{"formula": "TiAs", "sg": "P63/mmc", "xc": "DFT (PBE)", "volume [Å³/atom]": 17.5}
{"formula": "rhombohedral lanthanum aluminium oxide", "sg": "R-3c, no. 167", "xc": "DFT (PBEsol)", "volume [Å³/atom]": 10.8, "expt.": "volume = 10.85 Å³/atom (diffraction)"}
{"formula": "NbCr2RuCN", "sg": "Pm", "xc": "SevenNet-0 (machine-learned potential)", "remark": "doubtful: it relaxed to a cell whose proportions differ from the given one's by over 8%", "volume [Å³/atom]": 11.4}
{"formula": "NbTaN2", "sg": "Imm2, no. 44", "xc": "DFT (LDA)", "volume [Å³/atom]": 10.5}
{"formula": "NiPtFe2", "sg": "Pmmm, no. 47", "case": "biaxially strained by +2% in the (001) plane", "xc": "DFT (PBEsol)", "volume [Å³/atom]": 12.5}
{"formula": "Ru5Ta4Ti", "sg": "P4/mmm, no. 123", "xc": "DFT (PBEsol)", "volume [Å³/atom]": 15.2}
{"formula": "AgGdRb2Cl6", "sg": "Fm-3m, no. 225", "xc": "PBE+U", "volume [Å³/atom]": 31.6}
{"formula": "Zn2Cd4S5Te", "sg": "P3m1, no. 156", "xc": "PBEsol+D3", "volume [Å³/atom]": 23.9}
{"formula": "MgGaAlS4", "sg": "R3m, no. 160", "xc": "MACE-MPA-0 (machine-learned potential)", "volume [Å³/atom]": 20.9}
{"formula": "In2PAs", "sg": "Pmn21, no. 31", "xc": "GFN1-xTB (tight binding)", "volume [Å³/atom]": 27.3}
{"formula": "Sn2NaAs2", "sg": "R-3m, no. 166", "xc": "PET-OMAD-S (machine-learned potential)", "volume [Å³/atom]": 25.5, "expt.": "volume = 25.55 Å³/atom (diffraction)"}
{"formula": "InAg4Mg3", "sg": "R-3m, no. 166", "case": "biaxially strained by +1% in the (0001) plane", "xc": "SevenNet-l3i5 (machine-learned potential)", "volume [Å³/atom]": 19.2}
{"formula": "CsCl-type indium monobismuthide", "xc": "DFT (PBEsol)", "volume [Å³/atom]": 28.2, "expt.": "InBi (P4/nmm): volume = 29.88 Å³/atom (diffraction)"}
{"formula": "ZnCd3S4", "sg": "P-43m, no. 215", "case": "at a pressure of 1.5 GPa", "xc": "Stillinger-Weber (force field)", "volume [Å³/atom]": 23.0}
{"formula": "hcp aluminium", "sg": "P63/mmc, no. 194", "xc": "EAM (force field)", "volume [Å³/atom]": 17.0, "expt.": "Al (Fm-3m): volume = 16.60 Å³/atom (diffraction)"}
{"formula": "Ti8CN3", "sg": "C222, no. 21", "case": "at a pressure of 4 GPa", "xc": "PET-OMAD-S (machine-learned potential)", "volume [Å³/atom]": 12.2}
{"formula": "ZnHgTe2", "sg": "P-4m2, no. 115", "xc": "DFT (PBEsol)", "volume [Å³/atom]": 31.0}
{"formula": "TiCa2SiO6", "sg": "Fm-3m, no. 225", "case": "under uniaxial strain of +2.4% in the [001] direction", "xc": "rigid-ion Morse (force field)", "volume [Å³/atom]": 10.6, "expt.": "unstrained TiCa2SiO6 (Fm-3m): volume = 10.17 Å³/atom (diffraction)"}
{"formula": "zinc tin trioxide", "sg": "C2/m, no. 12", "xc": "PET-OMat-S (machine-learned potential)", "volume [Å³/atom]": 12.8}
{"formula": "nickel(II) chromate", "sg": "Cmcm, no. 63", "case": "biaxially strained by +0.8% in the (001) plane", "xc": "DFT (LDA)", "volume [Å³/atom]": 10.6, "expt.": "unstrained NiCrO4 (Cmcm): volume = 11.57 Å³/atom (diffraction)"}
{"formula": "Cu5FBr4", "sg": "I4/mmm, no. 139", "case": "at a pressure of 9 GPa", "xc": "DFT (PBEsol)", "volume [Å³/atom]": 16.1}
{"formula": "TaCd3", "sg": "Pm-3m", "xc": "DFT (PBE)", "volume [Å³/atom]": 19.9}
{"formula": "NiCrSe2", "sg": "P-3m1, no. 164", "case": "at a pressure of 2.5 GPa", "xc": "DFT (PBEsol)", "volume [Å³/atom]": 15.2}
{"formula": "GaIn3Se4", "sg": "P3m1, no. 156", "xc": "PBEsol+D3", "volume [Å³/atom]": 27.3}
{"formula": "CaPbTi2O6", "sg": "P4/mmm", "case": "at 8 GPa", "xc": "DFT (LDA)", "volume [Å³/atom]": 11.0}
{"formula": "NbTa2CN2", "sg": "Imm2, no. 44", "xc": "PET-OMat-S (machine-learned potential)", "volume [Å³/atom]": 11.8}
{"formula": "Ni4TiAl3", "sg": "Im-3m", "xc": "DFT (PBEsol)", "volume [Å³/atom]": 12.1}
{"formula": "GaInP2", "sg": "R3m, no. 160", "case": "biaxially strained by +2% in the (0001) plane", "xc": "DFT (PBE)", "volume [Å³/atom]": 24.4}
{"formula": "Sn2Cu3Ni3", "sg": "Pm, no. 6", "case": "biaxially strained by +1.5% in the (001) plane", "xc": "DFT (PBE)", "volume [Å³/atom]": 13.9}
{"formula": "Cd2ZnTe3", "sg": "Cm", "case": "-0.5% uniaxial strain along [001]", "xc": "DFT (PBE)", "volume [Å³/atom]": 33.9}
{"formula": "Al4PAs3", "sg": "Pmm2, no. 25", "xc": "DFT (PBEsol)", "volume [Å³/atom]": 22.3}
{"formula": "NbCrN2", "sg": "R-3m, no. 166", "case": "at a pressure of 5 GPa", "xc": "DFT (PBEsol)", "volume [Å³/atom]": 9.3}